DFT results

Crystal & Symmetry & experimental value & Theory & Remark & Energy of formation [eV/atom] \\
\hline
CsAlSi & P6$_{3}$/mmc, No. 194 & - & DFT-PBEsol & - & 0.00 \\
MgZrRuAg & P4mm, No. 99 & - & DFT-PBEsol & - & -0.25 \\
Nb$_{2}$CSb & R$\bar{3}$m, No. 166 & - & WC & doubtful: it includes the strain energy of another functional's geometry & -0.46 \\
Rb2Zn2OS2 & C2/m & - & GAM & - & -0.97 \\
ScIr$_{2}$In & P4/mmm, No. 123 & - & hybrid DFT (HSE06) & doubtful: it includes the strain energy of another functional's geometry & -0.82 \\
CsLaIn$_{2}$I$_{6}$ & R3, No. 146 & - & rev-vdW-DF2 & doubtful: it includes the strain energy of another functional's geometry & -1.36 \\
K$_{2}$NaAgF$_{6}$ & Fm$\bar{3}$m, No. 225 & - & hybrid DFT (HSE06) & doubtful: a missing or small moment may come from starting with too little spin, or none & -2.03 \\
Zr6IrPd & I4/mmm & - & PET-OMat-S (machine-learned potential) & - & -0.42 \\
Au2CoSnS4 & I-42m & - & DFT-PBEsol & - & -0.13 \\
MnBeZn2O4 & I-42m & - & DFT (r2SCAN) & - & -1.99 \\
sodium monouranate & I4/mmm, No. 139 & Na2UO4 (α, Pbam): formation enthalpy -1897.7 kJ/mol, or -2.8098 eV/atom (298.15 K, solution calorimetry) & BLYP & doubtful: it includes the strain energy of another functional's geometry & -2.77 \\
ordered Hf$_{0.5}$Ti$_{0.5}$O$_{2}$ & P$\bar{4}$2$_{1}$m, No. 113 & HfTiO4 (orthorhombic alpha-PbO2 type, disordered, Pbcn): formation enthalpy -2034 kJ/mol, or -3.513 eV/atom (powder, 298 K, oxide-melt solution calorimetry with tabulated oxide enthalpies) & BLYP & - & -3.54 \\
ordered In$_{0.5}$Al$_{0.5}$Se & C2/c, No. 15 & - & SCAN+rVV10 & doubtful: it includes the strain energy of another functional's geometry & -0.76 \\
CaYAu$_{2}$Ge$_{2}$ & P$\bar{3}$m1, No. 164 & - & hybrid DFT (HSE06) & - & -0.78 \\
Ca4P2ClI & R-3m & - & DFT-PBEsol & - & -1.62 \\
Ba$_{4}$Au$_{4}$BiSb$_{3}$ & P$\bar{4}$3m, No. 215 & - & DFT (r2SCAN) & - & -0.80 \\